First-principles data

## NaFeS2O8 (C2/m)
PBEsol results
volume: 12 Å³/atom

## Hf2CN (R-3m, rhombohedral)
PBE results
volume: 12 Å³/atom

## Cd6SSe5 (P2/m, monoclinic)
SevenNet-l3i5 (machine-learned potential) results
volume: 23 Å³/atom

## 2H-WSe2
PBE+D3(BJ) results
volume: 20 Å³/atom
observed: volume = 20.15 Å³/atom (diffraction)

## Fe5La3SiO14 (P3, trigonal)
PBE+U results
volume: 13 Å³/atom

## Ni3PtGe2Si2 (Pm, monoclinic), uniaxially strained by -4.5% along [001]
PET-OMat-S (machine-learned potential) results
volume: 14 Å³/atom

## Ti4TaC5 (R-3m, rhombohedral), +1.5% isotropic strain within the (0001) plane
GFN1-xTB (tight binding) results
volume: 10 Å³/atom

## cubic InKRb2F6, +2.4% isotropic strain within the (001) plane
SevenNet-l3i5 (machine-learned potential) results
volume: 21 Å³/atom
observed: unstrained InKRb2F6 (Fm-3m): volume = 18.78 Å³/atom (298 K, diffraction)

## ilmenite-type ZnSiO3 (R-3, rhombohedral)
rigid-ion Morse (force field) results
volume: 9 Å³/atom
observed: ZnSiO3 (C2/c): volume = 11.05 Å³/atom (diffraction)

## CuAgCl2 (P3m1, trigonal), +1.2% isotropic strain within the (0001) plane
MACE-MPA-0+D3(BJ) (machine-learned potential) results
volume: 22 Å³/atom

## Co2ZnS4 (Fd-3m, cubic)
PBEsol results
volume: 15 Å³/atom

## TiCa2GeN4 (I-4, tetragonal), -1% isotropic strain within the (001) plane
PBEsol results
volume: 14 Å³/atom

## W2NbCN2 (P3m1, trigonal), pressurized to 2 GPa
CHGNet 0.3.0 (machine-learned potential) results
remark: doubtful: it relaxed to a cell whose proportions differ from the given one's by over 8%
volume: 13 Å³/atom

## Zr2HfO6 (P-3m1, trigonal), pressurized to 2 GPa
PET-OMat-S (machine-learned potential) results
volume: 11 Å³/atom

## ordered Co2Hf0.5Zr0.5Si2 (C2/m, monoclinic)
r²SCAN results
volume: 13 Å³/atom

## WTa4CN4 (P3m1, trigonal)
LDA results
volume: 10 Å³/atom

## half-Heusler ScNiBi (F-43m)
CHGNet 0.3.0 (machine-learned potential) results
volume: 20 Å³/atom

## ordered YGa0.5In0.5N2 (I-4m2, tetragonal)
PBEsol results
volume: 13 Å³/atom

## Ru2Si (P-62m, hexagonal), pressurized to 5 GPa
PBEsol results
volume: 13 Å³/atom

## Hf2ScYO7 (C2, monoclinic)
PBEsol results
volume: 15 Å³/atom

## ordered Sc0.5In0.5N (C2/m, monoclinic), +4.5% isotropic strain within the (001) plane
PBEsol results
volume: 13 Å³/atom

## GeSi2O6 (C2/c, monoclinic)
PBEsol results
volume: 11 Å³/atom

## LaMg2Te3F (P-6m2, hexagonal), +1.6% isotropic strain within the (0001) plane
PBE results
volume: 27 Å³/atom

## SnZnLi2Se4 (I-4, tetragonal), +1% isotropic strain within the (001) plane
PET-MAD-S 1.6 (machine-learned potential) results
volume: 25 Å³/atom
observed: unstrained SnZnLi2Se4 (Pc): volume = 24.45 Å³/atom (296 K, diffraction)

## MnTiLa2S6 (Fm-3m, cubic)
PBEsol results
volume: 19 Å³/atom

## hcp Ag (P63/mmc, hexagonal)
PBE results
volume: 18 Å³/atom
observed: volume = 17.81 Å³/atom (diffraction)

## MgCuAl4O8 (F-43m)
PBEsol results
volume: 9 Å³/atom

## ordered BaZr0.5Ti0.5O3 (P4/mmm, tetragonal), uniaxially strained by +0.8% along [110]
r²SCAN results
volume: 14 Å³/atom

## Ca2Mg4AsBi3 (P3m1)
PBEsol results
volume: 28 Å³/atom

## delafossite PdCoO2 (R-3m), -1% uniaxial strain along [11-20]
PBEsol results
volume: 10 Å³/atom

## ordered BeTe0.25Se1.75 (F-43m, cubic)
MACE-MPA-0 (machine-learned potential) results
volume: 25 Å³/atom

## NbGaBa2O6 (Pmm2, orthorhombic)
PET-OMAD-S (machine-learned potential) results
remark: doubtful
volume: 13 Å³/atom